1. Li2SO4·H2O [P2_1, #4]: PBEsol lattice parameter a 5.491 Å, unit-cell parameter b 4.802 Å, c 8.178 Å, angle between the a and c axes 106.70 ° [experimental value: a = 5.455, b = 4.869, c = 8.176 Å (diffraction, on the paper's own axes)]
2. Hf3Ge2 [P4/mbm, #127]: vdW-DF2 cell volume per atom 20.1 A^3/atom
3. rock-salt rubidium chloride, based on the r²SCAN-rVV10 crystal structure: r2SCAN+rVV10 with independent particles and r2SCAN+rVV10's gap, at long wavelengths n 1.58, birefringence 0.000 [experimental value: refractive index = 1.4936 (cubic, at 589 nm)]
4. monoclinic gallium(III) sulfide: PBE0 calculated lowest direct bandgap 3.62 eV [experimental value: band gap = 3.05 eV (monoclinic, single crystal, 300 K, thermoreflectance)]
5. willemite (zinc silicate): PET-MAD (a learned potential that was trained on r2SCAN), at its own relaxed structure and not DFT's cell volume per atom 12.4 A^3/atom [experimental value: volume = 12.46 Å³/atom (diffraction)]
6. chalcopyrite copper indium telluride: HSEsol compression modulus 52 GPa [experimental value: bulk modulus = 45.4 GPa]
7. hexagonal Mn5Si3 [P6_3/mcm, #193]: optB88-vdW lattice parameter a 6.778 Å, c 4.644 Å [experimental value: a = 6.898, c = 4.802 Å (hexagonal D8_8)]
8. Sc5Ge3 [P6_3/mcm, #193]: r2SCAN lattice parameter a 7.937 Å [experimental value: a = 7.939, c = 5.883 Å (Mn5Si3 type, x-ray diffraction)]